Calculated properties

Bi2Sn6AuNi (P2) by GGA-PBEsol (remark: doubtful) -> density of states within about 0.2 eV of the Fermi level 0.410 states/eV per atom
CdZnSeTe (P3m1), +2.25% biaxial strain in the (11-20) plane by PBE+D3(BJ) -> volume 29.2 Å³ per atom
K2LiCo3F12 (C2/m) by PBE+U -> net moment 0.22 μB per atom
Al8Mn4Dy (I4/mmm) by GGA-PBE -> volume 15.1 Å³ per atom
C3Si (P3m1), +2.4% shear, axes [0001] and [1-100] by GGA-PBEsol -> static permittivity 8.9
ordered Si0.5Sn0.5 (P63mc) by DFT-LDA -> volume 26.2 Å³ per atom
hafnium diselenide, two-dimensional crystal, biaxially strained in plane by -0.5% by r2SCAN+SOC -> ionization potential 6.60 eV
GeBi2Te4, two-dimensional crystal by optB88-vdW (remark: doubtful) -> ionization potential 5.56 eV
Ni2K2Rb2O5 (P21/c) by PBE+U -> energy of formation -1.29 eV per atom
Pb8SSe7 (Pmmm) by r2SCAN+rVV10 -> energy of formation -0.70 eV per atom
wurtzite magnesia (P63mc) by GGA-PBEsol -> volume 11.8 Å³ per atom [measured: MgO (Fm-3m): volume 9.28 Å³/atom (77 K, diffraction)]
GeSiN2O (Cm), +3% uniaxial strain along [010] by GGA-PBE (remark: doubtful) -> energy relative to the unstrained cell 7.661 meV/atom
corundum-type lutetium(III) sulfide, -2% strain applied along the [11-20] axis by optB88-vdW -> computed band gap 2.19 eV [measured: unstrained Lu2S3 (corundum, R-3c): band gap 3.18 eV]
Co2CdB2O7 (R3c) by r2SCAN meta-GGA -> largest spin moment on one atom 2.960 μB
ordered SnS0.25Se0.5Te0.25 (Pmmm) by GGA-PBEsol -> lowest optical phonon at the zone centre (negative if imaginary) -87.00 cm⁻¹
Li2ClI (P4mm) by PBE+D3(BJ) -> energy of formation -1.66 eV per atom
β-cristobalite silicon dioxide (Fd-3m), -2.4% strain applied along the [111] axis by GGA-PBEsol (remark: without LO-TO splitting) -> top optical phonon 1221 cm⁻¹ [measured: unstrained SiO2 (rutile (stishovite), P42/mnm): highest zone-centre phonon 967 cm⁻¹ (Raman scattering)]
V2MnNiO7 (C2) by DFT-LDA -> volume 11.2 Å³ per atom
PbCs2Se3 (C2/m) by r2SCAN meta-GGA -> volume 42.3 Å³ per atom
zincblende indium(III) nitride by HSE06 hybrid DFT -> computed smallest direct gap 0.362 eV [measured: band gap 0.61 eV (zincblende, direct)]
La2AlRuO6 (P4/mmm), at 6 GPa by DFT-LDA -> volume 10.9 Å³ per atom
zinc zirconate (R3c) by HSE06@PBE -> computed smallest direct gap 5.593 eV
ferruccite (sodium fluoroborate) (Cmcm), +2% biaxial strain parallel to (001), zero out-of-plane strain by GGA-PBE (remark: without LO-TO splitting) -> top optical phonon 1046 cm⁻¹
KCsTeCl6 (F-43m), -1% strain applied along the [110] axis by HSE06@PBE -> computed smallest direct gap 3.650 eV
ordered InTe0.5S0.5 (P4/mmm) by GGA-PBE (remark: doubtful) -> mean Fermi velocity 6.991 10⁵ m/s
GaLu5Y2N8 (P4/mmm) by GGA-PBEsol (remark: without LO-TO splitting) -> top optical phonon 565 cm⁻¹
NbTlGe2 (P63mc) by PET-MAD-S 1.6 (machine-learned potential) (remark: doubtful: it relaxed to a cell whose proportions differ from the given one's by over 8%) -> energy of formation 0.37 eV per atom
TaScLa2O7 (Cmmm) by r2SCAN meta-GGA (remark: doubtful: it includes the strain energy of another functional's geometry) -> energy of formation -3.48 eV per atom
aluminum nitride (P-6m2) by rev-vdW-DF2 -> density 2.843 g/cm³, mean distance to the nearest neighbour 1.821 Å, lattice constant a 3.155 Å, lattice constant c 5.556 Å, mean distance from the Al site to its 3 nearest neighbours 1.821 Å [measured: AlN (phase not stated): density 3.26 g/cm³ (298 K, hexagonal)]
Zr4MoN5 (R-3m) by GGA-PBEsol -> density 7.742 g/cm³, mean distance to the nearest neighbour 2.239 Å, lattice constant a 3.197 Å, lattice constant c 38.59 Å, mean distance from the Zr site to its 6 nearest neighbours 2.264 Å
Li6CSe (P-6m2), under 3 GPa pressure by r2SCAN meta-GGA -> lattice constant a 3.979 Å, lattice constant c 7.143 Å, density 2.248 g/cm³, mean distance to the nearest neighbour 2.142 Å, shortest distance from C to its first shell of neighbours 2.039 Å, longest distance from C to its first shell of neighbours 2.039 Å
W2Ti2SeSTe6 (Pm), +1.5% biaxial strain in the (001) plane by rev-vdW-DF2 -> lattice constant a 6.203 Å, lattice constant b 3.571 Å, lattice constant c 13.73 Å, density 7.321 g/cm³, mean distance to the nearest neighbour 2.625 Å, shortest distance from Te to its first shell of neighbours 2.745 Å